Calculated properties

LDA predicts that wurtzite MgTe in P63mc has a Hill shear modulus of 11.59 GPa, a Hill-averaged Young's modulus of 31.62 GPa, an elastic stiffness constant C11 of 55.48 GPa, an elastic stiffness constant C12 of 32.99 GPa and an elastic stiffness constant C13 of 28.05 GPa.
MACE-MPA-0 (machine-learned potential) gives CuCr4AlTe8 in F-43m, no. 216 a Hill shear modulus of 22.08 GPa, a Hill-averaged Young's modulus of 58.56 GPa, an elastic stiffness constant C11 of 81.76 GPa, an elastic stiffness constant C12 of 43.29 GPa and an elastic stiffness constant C44 of 24.21 GPa.
PET-OMAD-S (machine-learned potential) predicts that InAlSe3 in R-3, no. 148 has a Hill shear modulus of 25.57 GPa, a Hill-averaged Young's modulus of 68.48 GPa, an elastic stiffness constant C11 of 118.1 GPa, an elastic stiffness constant C12 of 56.05 GPa, an elastic stiffness constant C13 of 45.06 GPa and an elastic stiffness constant C33 of 110.8 GPa.
RPBE+D3 predicts that matlockite-type BiOBr has a Hill shear modulus of 22.35 GPa, a Hill-averaged Young's modulus of 56.12 GPa, an elastic stiffness constant C11 of 107.1 GPa, an elastic stiffness constant C12 of 50.52 GPa and an elastic stiffness constant C13 of 20.67 GPa.
SevenNet-0+D3(BJ) (machine-learned potential) predicts that TiSiO4 in F222, no. 22 has a Hill shear modulus of 14.05 GPa, a Hill-averaged Young's modulus of 39.62 GPa, a νH of 0.410, a longitudinal sound velocity vl (polycrystalline) of 6.287 km s⁻¹, a polycrystalline shear wave velocity of 2.458 km s⁻¹ and a ΘD (elastic) of 324.9 K.
PBE predicts that TlIn2P3 in I-4m2, no. 119 (remark: doubtful) has a Hill shear modulus of 26.93 GPa, a Hill-averaged Young's modulus of 69.35 GPa, an elastic stiffness constant C11 of 96.02 GPa, an elastic stiffness constant C12 of 25.36 GPa, an elastic stiffness constant C13 of 42.37 GPa and an elastic stiffness constant C33 of 77.98 GPa.
SevenNet-l3i5 (machine-learned potential) predicts that PtCoSi4 in P4/mmm, no. 123 has a Hill shear modulus of 35.45 GPa, a Hill-averaged Young's modulus of 99.21 GPa, an elastic stiffness constant C11 of 226.0 GPa, an elastic stiffness constant C12 of 111.7 GPa, an elastic stiffness constant C13 of 151.5 GPa and an elastic stiffness constant C33 of 198.5 GPa.
GFN1-xTB (tight binding) gives SnSi5 in I-4m2, no. 119 a Hill shear modulus of 36.90 GPa, a Hill-averaged Young's modulus of 96.13 GPa, an elastic stiffness constant C11 of 138.2 GPa, an elastic stiffness constant C12 of 40.33 GPa, an elastic stiffness constant C13 of 63.12 GPa and an elastic stiffness constant C33 of 121.4 GPa.
GFN1-xTB (tight binding) predicts that Pb3MgSe4 in R-3m, no. 166 has a Hill shear modulus of 31.16 GPa, a Hill-averaged Young's modulus of 82.85 GPa, an elastic stiffness constant C11 of 114.0 GPa, an elastic stiffness constant C12 of 57.59 GPa, an elastic stiffness constant C13 of 68.47 GPa and an elastic stiffness constant C33 of 112.6 GPa.
GFN1-xTB (tight binding) predicts that NiSi2 in Fm-3m has a Hill shear modulus of 6.76 GPa, a Hill-averaged Young's modulus of 19.83 GPa, an elastic stiffness constant C11 of 98.09 GPa, an elastic stiffness constant C12 of 97.03 GPa, an elastic stiffness constant C44 of 20.07 GPa and a νH of 0.466.
MACE-MPA-0+D3(BJ) (machine-learned potential) predicts that BaYbPI in R3m, no. 160 has a Hill shear modulus of 22.89 GPa, a Hill-averaged Young's modulus of 57.54 GPa, an elastic stiffness constant C11 of 68.47 GPa, an elastic stiffness constant C12 of 20.25 GPa, an elastic stiffness constant C13 of 28.93 GPa and an elastic stiffness constant C33 of 61.62 GPa.
PET-OMat-S (machine-learned potential) gives AlSb in F-43m, no. 216 a Hill shear modulus of 28.23 GPa, a Hill-averaged Young's modulus of 71.11 GPa, an elastic stiffness constant C11 of 75.04 GPa, an elastic stiffness constant C12 of 36.37 GPa and an elastic stiffness constant C44 of 36.38 GPa. Experiment gives it a shear modulus of 31.9 GPa, a Young's modulus of 79.4 GPa (zincblende, isotropic polycrystal average), a C11 of 89.4 GPa (cubic ZnS structure), a C12 of 44.25 GPa (zincblende, 300 K) and a C44 of 41.6 GPa (cubic ZnS structure).